First-principles data

- CoAg2Cu (Ama2), -1% uniaxial strain parallel to [010]: PBEsol N(E) within ~0.2 eV of EF 0.728 states/eV per atom, spin polarisation near the Fermi level -57.70 %, maximum spin magnetic moment on a single atom 1.534 μ_B, elastic strain energy 0.422 meV/atom, σ (uniaxial, tension positive) -0.952 GPa
- CrTiRu2O8 (P2/m), same cell size and shape as WTiRu2O8: PBE (remark: doubtful) N(E) within ~0.4 eV of EF 0.786 states/eV per atom
- Ga2PAs (R3m), same cell size and shape as In2PAs: PBEsol avg. NN distance rNN 2.562 Å, ⟨d⟩ from the Ga site to its 4 NNs 2.592 Å
- β-TaNO (P21/c): PBE0@PBE calculated smallest valence-to-conduction band gap at the same k-point 4.195 eV; vs experiment: smallest direct gap = 2.67 eV (powder, optical)
- CaAuBi (F-43m): PBE+D3 lowest optical phonon frequency at Γ (imaginary shown as negative) 90.22 1/cm
- FeS, sheet: r2SCAN work function 4.94 eV
- CoPt3Ni2Cu6 (Pmm2): PBE net spin moment 0.16 μ_B/atom
- NiAs-type MoN (P63/mmc), +1% uniaxial strain parallel to [11-20]: PBEsol N(E) within ~0.2 eV of EF 0.466 states/eV per atom, Fermi-surface average of vF 6.943 10⁵ m/s, elastic strain energy 1.355 meV/atom, σ (uniaxial, tension positive) 4.861 GPa